| Formula | Space group | System | measured | Method | Remark | Result |
|---|---|---|---|---|---|---|
| α-Ti | P63/mmc | +1.8% shear strain between [0001] and [1-100] | - | revPBE | doubtful: differences from other cells or methods may come from unequal k-meshes, smearings or other settings; without LO-TO splitting | highest phonon wavenumber at q = 0 (without LO–TO splitting) 177 cm^-1 |
| HfZrO4 | P21/c | - | - | SevenNet-0 (machine-learned potential) | - | total energy with respect to the Pban structure -15.09 meV/atom |
| sodium iron arsenide | #129 | - | a = 3.949, c = 7.04 Å (tetragonal, powder, diffraction) | PBE | doubtful | length of lattice vector a 3.926 Å; c-axis length 6.895 Å; calculated density 4.806 g/cm3; avg. NN distance r_NN 2.559 Å; minimum distance from Na to its nearest neighbors 2.991 Å; maximum distance from Na to its first-shell neighbors 3.225 Å |
| AuSbP2O7 | #5 | - | - | PBE0@PBE | - | calculated smallest direct gap 4.717 eV |
| TiReSi | #189 | +1% strain applied along the [0001] axis | - | PBE | - | mean lateral strain ε_lat -0.242 % |
| wurtzite aluminum monophosphide | #186 | (11-20) plane strained biaxially by -1.2% | - | r2SCAN | without LO-TO splitting | highest phonon wavenumber at q = 0 (without LO–TO splitting) 447 cm^-1 |
| GeSi2O6 | #5 | -4.5% equibiaxial strain in (001), other strain components zero | - | PBE+D3 | - | calculated smallest direct gap 4.994 eV |
| BiInN2 | #123 | - | - | PET-MAD-S 1.6 (machine-learned potential) | - | VRH shear modulus G 83.98 GPa; Young's modulus E in the Hill approximation 212.6 GPa; stiffness matrix element C11 261.0 GPa; stiffness matrix element C12 94.24 GPa; stiffness matrix element C13 96.42 GPa; stiffness matrix element C33 267.4 GPa |
| potassium iodide | #194 | pressurized to 3 GPa | KI (Fm-3m): highest zone-centre phonon 101 cm⁻¹ (film, far-infrared transmission) | PBE+D3(BJ) | without LO-TO splitting | highest phonon wavenumber at q = 0 (without LO–TO splitting) 177 cm^-1 |
| ordered Ta0.2Nb0.8N | #187 | -1% strain applied along the [11-20] axis | - | r2SCAN | - | mean lateral strain ε_lat 0.218 % |
| caesium hexachlorogermanate | #225 | (001) plane strained biaxially by -0.75% | - | PBEsol | without LO-TO splitting | highest phonon wavenumber at q = 0 (without LO–TO splitting) 295 cm^-1 |
| GaAl3O6 | R3 | - | - | PBEsol | - | length of lattice vector a 4.835 Å; c-axis length 13.13 Å; calculated density 4.623 g/cm3; avg. NN distance r_NN 1.874 Å; minimum distance from Ga to its nearest neighbors 1.912 Å; maximum distance from Ga to its first-shell neighbors 2.093 Å |